Compound & Symmetry & Case & Method & Calculated band gap [eV] & expt. \\
\hline
Hf$_{2}$Zr$_{2}$CN$_{3}$ & Pmm2 & at the lattice parameters of Hf$_{2}$Ti$_{2}$CN$_{3}$ & r2SCAN & 0.00 & - \\
ScIrPdIn & I$\bar{4}$m2 & - & PBEsol+DMFT & 0.00 & - \\
KRbAuBr3Cl & Pm & - & SOGGA11 & 0.00 & - \\
HfGe$_{3}$Si$_{2}$N$_{8}$ & R3m & - & HSE06 & 3.03 & - \\
Y2Ag2Sn & P2/m & - & PBEsol & 0.00 & - \\
Zn$_{2}$AlBiO$_{6}$ & R3 & - & LDA & 0.97 & - \\
Hf$_{4}$RhZn & P4/mmm & - & PBEsol+DMFT & 0.00 & - \\
TaWS$_{3}$Se & P3m1 & - & HISS+SOC & 0.00 & - \\
Sc$_{2}$VPd$_{3}$ & P2/m & - & optB86b-vdW & 0.00 & - \\
HfThCl$_{8}$ & I$\bar{4}$m2 & under biaxial strain of +1.5% in the (110) plane, other dimensions fixed & DD-RSH-CAM & 5.83 & - \\
tetragonal zircon bismuth orthovanadate & I4$_{1}$/amd & - & vdW-DF3-opt2 & 2.62 & - \\
titanium disulphide (TiS$_{2}$) & P6$_{3}$mc & biaxial ε$_{∥}$ = +0.8%, (0001) plane & r2SCAN+D3(BJ) & 0.32 & unstrained TiS2 (C6 (CdI2 type), P-3m1): optical gap = 0.7 eV (298 K, near-stoichiometric, slightly Ti-rich) \\
Zr2InN & P63/mmc & - & HSE12 & 0.00 & - \\
HfTiCu & P4/nmm & - & HISS+SOC & 0.00 & - \\
In$_{5}$GaAs$_{3}$Bi$_{3}$ & P3m1 & at the lattice parameters of In$_{5}$GaAs$_{3}$Sb$_{3}$ & BEEF-vdW & 0.00 & - \\
Be$_{5}$Pt & F$\bar{4}$3m & biaxial ε$_{∥}$ = -3.6%, (001) plane & MS2 & 0.00 & - \\
Sc$_{4}$CB & P2/m & - & HSE06 & 0.00 & - \\
In$_{5}$GaS$_{8}$ & I$\bar{4}$ & at p = 8 GPa & PBEsol & 0.00 & - \\
In$_{5}$P$_{3}$Sb$_{2}$ & R3m & - & v2-sregTM & 0.00 & - \\
Sr$_{2}$Ca$_{4}$Te$_{5}$Se & C2/m & - & evGW0@r2SCAN & 3.12 & - \\
Ti2Nb2SeS & Imma & +2.25% shear strain between [010] and [001] & r2SCAN+D3(BJ) & 0.00 & - \\
HfH$_{2}$S$_{2}$ & C2/m & - & r2SCAN+D3(BJ) & 1.59 & - \\
trisodium arsenide (Na$_{3}$As) & Pm$\bar{3}$m & - & HSE06 & 0.84 & - \\
Pd$_{9}$Al$_{2}$Cd & P$\bar{3}$m1 & at the lattice parameters of Pd$_{9}$CdIn$_{2}$ & MS-B86bl & 0.00 & - \\
In$_{3}$GaP$_{2}$As$_{2}$ & Amm2 & +1.12% [100]/[010] shear strain & r2SCAN-L & 0.24 & - \\
SnGe9 & R3m & - & HSE06 & 0.00 & Ge0.9Sn0.1 (alloy, Fd-3m): smallest direct gap = 0.53 eV (film, 59 nm, 82 K, photovoltage spectroscopy) \\
BaLa$_{2}$Ag$_{3}$ & P4/mmm & - & vdW-DF2 & 0.00 & - \\
TiNiCuAl & F$\bar{4}$3m & biaxial ε$_{∥}$ = +1%, (001) plane & HSE12s & 0.00 & - \\
Ga$_{2}$AlN$_{3}$ & C222$_{1}$ & - & evGW0@PBEsol & 3.92 & Ga2AlN3 (alloy, P63mc): band gap = 4.09 eV (film, photoluminescence peak) \\
Ti3NbC2N2 & Pmm2 & - & PBEsol & 0.00 & - \\
Mg3CdTe4 & P-43m & - & AM05 & 1.87 & Mg3CdTe4 (alloy, F-43m): band gap = 2.8 eV (film) \\
Mg3HgS2Se2 & R3m & - & PBEsol & 1.11 & - \\